Calculations on Mg2CdC3N6 (C2/m) with PBEsol (remark: doubtful: two programs disagree under PBEsol) yield a κ$_{l}$,avg (300 K) of 7.359 W/(m·K) and a directionally averaged lattice thermal conductivity at room temperature without isotope scattering of 7.423 W/(m·K).
Calculations on zinc-blende cadmium telluride with PET-MAD-S 1.6 (machine-learned potential) yield a κ$_{l}$,avg (300 K) of 5.809 W/(m·K) and a directionally averaged lattice thermal conductivity at room temperature without isotope scattering of 5.933 W/(m·K). When CdTe (F-43m) is measured, the thermal conductivity is 7.5 W/(m K) (300 K).
With PET-MAD-S 1.6+D3(BJ) (machine-learned potential), we obtain for calcium iodide (R$\bar{3}$m, No. 166) a κ$_{l}$,avg (300 K) of 2.206 W/(m·K), a κ$_{ph}$(300 K) perpendicular to the c axis of 2.944 W/(m·K), a phonon thermal conductivity along the c-axis at room temperature of 0.732 W/(m·K) and a directionally averaged lattice thermal conductivity at room temperature without isotope scattering of 2.214 W/(m·K).
With r2SCAN, we obtain for ordered Mg$_{0.25}$Zn$_{0.75}$O (P$\bar{4}$3m, No. 215) (under 8 GPa pressure) a κ$_{l}$,avg (300 K) of 29.82 W/(m·K) and a directionally averaged lattice thermal conductivity at room temperature without isotope scattering of 32.99 W/(m·K).
With PET-OMat-S+D3(BJ) (machine-learned potential), we obtain for silicon carbide (Imm2, No. 44) a κ$_{l}$,avg (300 K) of 242.6 W/(m·K) and a directionally averaged lattice thermal conductivity at room temperature without isotope scattering of 261.4 W/(m·K). Experiment gives SiC (phase not stated) a thermal conductivity of 4.9 W/(cm K) (300 K).
With PET-OMAD-S (machine-learned potential), we obtain for tungsten dinitride (Fd$\bar{3}$m, No. 227) ((001) biaxial strain, ε = +2.4%) a κ$_{l}$,avg (300 K) of 4.814 W/(m·K), a κ$_{ph}$(300 K) perpendicular to the c axis of 5.069 W/(m·K), a phonon thermal conductivity along the c-axis at room temperature of 4.304 W/(m·K) and a directionally averaged lattice thermal conductivity at room temperature without isotope scattering of 4.821 W/(m·K).
With PET-MAD-S 1.6 (machine-learned potential), we obtain for ordered MgSe$_{0.5}$Te$_{0.5}$ (I$\bar{4}$2d, No. 122) (under 1.5 GPa pressure) a κ$_{l}$,avg (300 K) of 10.41 W/(m·K), a κ$_{ph}$(300 K) perpendicular to the c axis of 10.67 W/(m·K), a phonon thermal conductivity along the c-axis at room temperature of 9.901 W/(m·K) and a directionally averaged lattice thermal conductivity at room temperature without isotope scattering of 10.92 W/(m·K).
Calculations on Zn4SO3 (P-43m) with PET-OMAD-S (machine-learned potential) yield a κ$_{l}$,avg (300 K) of 19.56 W/(m·K) and a directionally averaged lattice thermal conductivity at room temperature without isotope scattering of 20.41 W/(m·K).
Calculations on tin disulfide (Fd$\bar{3}$m, No. 227) with rVV10 (remark: doubtful) yield a κ$_{l}$,avg (300 K) of 4.694 W/(m·K) and a directionally averaged lattice thermal conductivity at room temperature without isotope scattering of 4.759 W/(m·K). In the lab, SnS2 (P-3m1) shows a thermal conductivity of 3.45 W/(m K) (nanostructure, 16 nm, in the basal plane, 295 K, microfabricated thermoelectric measurement platform).
Calculations on rock-salt BaS (Fm-3m) with r2SCAN yield a κ$_{l}$,avg (300 K) of 8.089 W/(m·K) and a directionally averaged lattice thermal conductivity at room temperature without isotope scattering of 8.132 W/(m·K).
With PET-OMAD-S+D3(BJ) (machine-learned potential), we obtain for rhombohedral BaTiO3 (R3m) a κ$_{l}$,avg (300 K) of 6.060 W/(m·K), a κ$_{ph}$(300 K) perpendicular to the c axis of 6.426 W/(m·K), a phonon thermal conductivity along the c-axis at room temperature of 5.328 W/(m·K) and a directionally averaged lattice thermal conductivity at room temperature without isotope scattering of 6.085 W/(m·K). In the lab, BaTiO3 (P4mm) shows a thermal conductivity of 6.2 W/(m K) (300 K), a thermal conductivity of 4.2 W/(m K) (single crystal, in the basal plane, 295 K, scanning thermal microscopy) and a thermal conductivity of 2.6 W/(m K) (single crystal, along c, 295 K, frequency-domain thermoreflectance).
Calculations on ordered Mg$_{0.5}$Zn$_{0.5}$O (P$\bar{4}$m2, No. 115) ((001) biaxial strain, ε = +1%) with r2SCAN yield a κ$_{l}$,avg (300 K) of 32.31 W/(m·K), a κ$_{ph}$(300 K) perpendicular to the c axis of 37.12 W/(m·K), a phonon thermal conductivity along the c-axis at room temperature of 22.70 W/(m·K) and a directionally averaged lattice thermal conductivity at room temperature without isotope scattering of 34.55 W/(m·K).
With PBEsol, we obtain for Zn$_{2}$CdSe$_{3}$ (Cmc2$_{1}$, No. 36) a κ$_{l}$,avg (300 K) of 6.595 W/(m·K) and a directionally averaged lattice thermal conductivity at room temperature without isotope scattering of 6.727 W/(m·K).
Calculations on CdHgS2 (P-4m2) (2 + 2 superlattice) with r2SCAN yield a κ$_{l}$,avg (300 K) of 1.132 W/(m·K), a κ$_{ph}$(300 K) perpendicular to the c axis of 1.274 W/(m·K), a phonon thermal conductivity along the c-axis at room temperature of 0.849 W/(m·K) and a directionally averaged lattice thermal conductivity at room temperature without isotope scattering of 1.141 W/(m·K).
Calculations on CaCdC$_{2}$N$_{4}$ (R$\bar{3}$m, No. 166) (2/2 superlattice) with PBEsol yield a κ$_{l}$,avg (300 K) of 4.578 W/(m·K), a κ$_{ph}$(300 K) perpendicular to the c axis of 5.005 W/(m·K), a phonon thermal conductivity along the c-axis at room temperature of 3.724 W/(m·K) and a directionally averaged lattice thermal conductivity at room temperature without isotope scattering of 4.601 W/(m·K).
With r2SCAN, we obtain for ordered Mg$_{0.5}$Zn$_{0.5}$Se (P$\bar{4}$m2, No. 115) (shear strain of +1.5% between the [100] and [001] directions) a κ$_{l}$,avg (300 K) of 14.56 W/(m·K), a κ$_{ph}$(300 K) perpendicular to the c axis of 15.29 W/(m·K), a phonon thermal conductivity along the c-axis at room temperature of 13.10 W/(m·K) and a directionally averaged lattice thermal conductivity at room temperature without isotope scattering of 15.53 W/(m·K).
Calculations on AgIn$_{5}$Te$_{8}$ (P$\bar{4}$2m, No. 111) with PET-MAD-S 1.6 (machine-learned potential) yield a κ$_{l}$,avg (300 K) of 2.041 W/(m·K), a κ$_{ph}$(300 K) perpendicular to the c axis of 2.358 W/(m·K), a phonon thermal conductivity along the c-axis at room temperature of 1.407 W/(m·K) and a directionally averaged lattice thermal conductivity at room temperature without isotope scattering of 2.055 W/(m·K). Experimentally, it has a thermal conductivity of 1.08 W/(m K) (polycrystal, 295 K, laser flash).
With PET-OMat-S+D3(BJ) (machine-learned potential), we obtain for HfSnS$_{4}$ (P2/m, No. 10) a κ$_{l}$,avg (300 K) of 4.619 W/(m·K) and a directionally averaged lattice thermal conductivity at room temperature without isotope scattering of 4.669 W/(m·K).
Calculations on AlB2N3 (I-4m2) (at 3 GPa) with PET-MAD-S 1.6 (machine-learned potential) yield a κ$_{l}$,avg (300 K) of 215.2 W/(m·K), a κ$_{ph}$(300 K) perpendicular to the c axis of 249.1 W/(m·K) and a directionally averaged lattice thermal conductivity at room temperature without isotope scattering of 231.5 W/(m·K).
Calculations on wurtzite beryllium oxide (shear strain of +3.6% between the [0001] and [1$\bar{1}$00] directions) with PET-OMAD-S (machine-learned potential) yield a κ$_{l}$,avg (300 K) of 318.8 W/(m·K), a κ$_{ph}$(300 K) perpendicular to the c axis of 320.0 W/(m·K), a phonon thermal conductivity along the c-axis at room temperature of 316.5 W/(m·K) and a directionally averaged lattice thermal conductivity at room temperature without isotope scattering of 324.9 W/(m·K). When unstrained BeO (P63mc) is measured, the thermal conductivity is 2.2 W/(cm K) (ceramic, 99.5% BeO). When unstrained BeO (beryllia, P63mc) is measured, the thermal conductivity is 260 W/(m K) (298 K). When unstrained BeO (bromellite, P63mc) is measured, the thermal conductivity is 370 W/(m K) (in the basal plane).
With r2SCAN, we obtain for zircon-type lanthanum vanadate a κ$_{l}$,avg (300 K) of 8.113 W/(m·K), a κ$_{ph}$(300 K) perpendicular to the c axis of 7.240 W/(m·K), a phonon thermal conductivity along the c-axis at room temperature of 9.858 W/(m·K) and a directionally averaged lattice thermal conductivity at room temperature without isotope scattering of 8.120 W/(m·K).
With PET-OMAD-S (machine-learned potential), we obtain for zinc-blende cadmium sulfide (F$\bar{4}$3m, No. 216) a κ$_{l}$,avg (300 K) of 16.36 W/(m·K) and a directionally averaged lattice thermal conductivity at room temperature without isotope scattering of 17.25 W/(m·K). Measurements on CdS (P63mc) find a thermal conductivity of 20 W/(m K) (283 K, handbook value).
With PET-OMat-S (machine-learned potential), we obtain for hexagonal LiO (P63/mmc) a κ$_{l}$,avg (300 K) of 5.258 W/(m·K), a κ$_{ph}$(300 K) perpendicular to the c axis of 5.434 W/(m·K), a phonon thermal conductivity along the c-axis at room temperature of 4.908 W/(m·K) and a directionally averaged lattice thermal conductivity at room temperature without isotope scattering of 5.306 W/(m·K).
With PET-OMat-S (machine-learned potential), we obtain for zinc-blende boron phosphide (shear strain of +3% between the [001] and [110] directions) a κ$_{l}$,avg (300 K) of 414.4 W/(m·K) and a directionally averaged lattice thermal conductivity at room temperature without isotope scattering of 463.8 W/(m·K). In the lab, unstrained BP (zincblende, F-43m) shows a thermal conductivity of 4.6 W/(cm K).